Compound	Symmetry	Method	Second-order elastic constant C33 [GPa]	Second-order elastic constant C44 [GPa]	Second-order elastic constant C66 [GPa]	experiment
CoBr2	No. 164	vdW-DF3-opt2	32.7	8.1	13.3	-
MgAl2O4 spinel	Fd-3m	LDA	283	149	149	C44 = 153 GPa (298 K)
calcite-type MnCO3	-	rev-vdW-DF2	120	40.6	59.5	C33 = 133 GPa (Brillouin scattering), C44 = 44.5 GPa (Brillouin scattering), C66 = 66 GPa (Brillouin scattering)
Ca2N	No. 166	r2SCAN+D4	59.0	3.4	39.3	-